Calculated properties

Within rMS-RPBEl, Ba$_{2}$Pt$_{3}$ in P$\bar{3}$m1 is found to have a mean atomic volume of 34.7 Å³ per atom.

RbCsPtC$_{2}$ in P3m1 was studied in TM, where its electron band mass equals 0.35 mₑ.

Within rev-vdW-DF2, HfMoSe2Te2 in P-6m2 is found to have a mean atomic volume of 24.5 Å³ per atom.

Mo2GaC MAX phase in P63/mmc (-2% uniaxial strain along [1-100]) was studied in AM05, where its mean atomic volume equals 12.8 Å³ per atom.

Cu$_{2}$CoI$_{4}$ in I$\bar{4}$2m was studied in WC (remark: doubtful: it includes the strain energy of another functional's geometry), where its ΔH$_{f}$ equals -0.24 eV/atom.

CaPtPb$_{2}$O$_{6}$ in Cmmm (uniaxial strain ∥ [100]: +1.5%) was studied in r²SCAN, where its first-shell Pt bond distance (max.) equals 1.995 angstrom and its average transverse strain equals -0.472 %.

Within r2SCAN+D3(BJ), mercury selenide in Pnma (biaxial ε$_{∥}$ = -1.5%, (100) plane) is found to have an E$_{strain}$ of 2.445 meV per atom and an average in-plane stress (tensile positive) of -0.936 GPa.

CsKHgTe in F$\bar{4}$3m was studied in HSE, where its calculated smallest direct gap equals 2.649 eV.

MnZnCo2Se4 in P-42m was studied in PBEsol+DMFT, where its calculated band gap equals 2.13 eV.

Within r2SCAN+D3(BJ)-ATM, Rb$_{2}$LaScS$_{4}$ in P2/m is found to have a mean atomic volume of 27.3 Å³ per atom.

Zr$_{5}$Zn in P$\bar{6}$2m was studied in OFR2, where its mean atomic volume equals 21.3 Å³ per atom.

Within HSE, ZrAgIn in P6$_{3}$/mmc (remark: without LO-TO splitting) is found to have a highest phonon wavenumber at q = 0 (without LO–TO splitting) of 202 cm⁻¹.

α-GeTe in R3m was studied in r²SCAN, where its lowest zone-center optical phonon frequency (negative if imaginary) equals 106.3 cm⁻¹ and its lattice thermal conductivity parallel to c (300 K) equals 1.857 W m-1 K-1. Experimentally, GeTe (R3m) has a thermal conductivity of 1.75 W/(m K) (polycrystal, 295 K, less the electrons' part, laser flash).

ZnVO3 in Cmcm was studied in HISS (remark: doubtful), where its electron band mass equals 1.83 mₑ.

AlY2Sc in P4/mmm was studied in GGA-PBEsol, where its direction-averaged ρλ equals 16.98 10⁻¹⁶ Ω m², its ρλ perpendicular to the c-axis equals 18.26 10⁻¹⁶ Ω m², its (ρλ)_c equals 14.90 10⁻¹⁶ Ω m², its VRH Poisson's ratio equals 0.289, its longitudinal wave speed c$_{L}$ in a polycrystal equals 4.710 km/s and its polycrystalline transverse sound velocity equals 2.564 km/s.

Within HSE, Ba$_{2}$SrHf$_{2}$O$_{7}$ in I4/mmm is found to have a calculated smallest direct gap of 5.335 eV.

Within HSE, InGa$_{6}$P$_{7}$ in R3m is found to have a calculated band gap of 2.00 eV.

Be$_{2}$Mg$_{3}$Se$_{5}$ in R3m was studied in HSE, where its lowest zone-center optical phonon frequency (negative if imaginary) equals 33.64 cm⁻¹.

BaSrNF in R3m was studied in MS0, where its calculated band gap equals 2.36 eV.

La2Br4ICl in Amm2 (at 4 GPa) was studied in r²SCAN, where its mean atomic volume equals 28.7 Å³ per atom.

HfTiSe$_{2}$Te$_{2}$ in P3m1 (biaxial ε$_{∥}$ = +1%, (0001) plane) was studied in PBEsol+DMFT, where its largest paramagnetic-state d-shell local moment at long times equals 0.105 μ_B, its largest instantaneous d-shell magnetic moment equals 1.487 μ_B and its mass enhancement m*/m equals 1.117.

Within SCAN, ScPtCuIn in F-43m is found to have a N(E) within ~0.2 eV of E$_{F}$ of 0.451 states/eV per atom and an average Fermi velocity of 6.114 10⁵ m/s.

Within GGA-PBEsol, ZnTlAlSe$_{3}$Te in P1 is found to have a mean atomic volume of 27.0 Å³ per atom.

Within PET-MAD-S 1.6 (machine-learned potential), Ta$_{2}$W$_{3}$Ti$_{2}$ in R$\bar{3}$m is found to have a bulk elastic modulus of 175 GPa.

Within revTPSS, Y$_{2}$ScInN$_{4}$ in Pmm2 is found to have a hole effective mass (harmonic mean over directions) of 0.386 mₑ.

Within SCAN, Mg$_{4}$Au$_{4}$Al$_{3}$Ga in P$\bar{4}$3m (remark: doubtful: it includes the strain energy of another functional's geometry) is found to have an energy relative to the composition-weighted average of MgAuGa and MgAuAl in their F$\bar{4}$3m forms of -0.911 meV per atom.

YNb$_{2}$Ni$_{2}$ in I4/mmm was studied in N12, where its mean atomic volume equals 17.4 Å³ per atom.

Within MACE-MPA-0 (machine-learned potential), scandium arsenate in Cmmm is found to have a lowest zone-center optical phonon frequency (negative if imaginary) of 126.9 cm⁻¹.

indium selenoiodide in C2/m was studied in rVV10 (remark: doubtful: it relaxed to a cell whose proportions differ from the given one's by over 8%), where its ΔH$_{f}$ equals -0.65 eV/atom.

WMo2Se2Te4 in P-6m2 (-4.5% biaxial strain in the (0001) plane, other dimensions held) was studied in HSE, where its calculated band gap equals 0.73 eV.

Li6BiSb in P4/mmm (1 + 1 superlattice) was studied in GGA-PBEsol, where its Debye temperature from elastic constants equals 304.3 K.

SnBi4Se7 in P-3m1 was studied in HSE, where its calculated band gap equals 0.73 eV.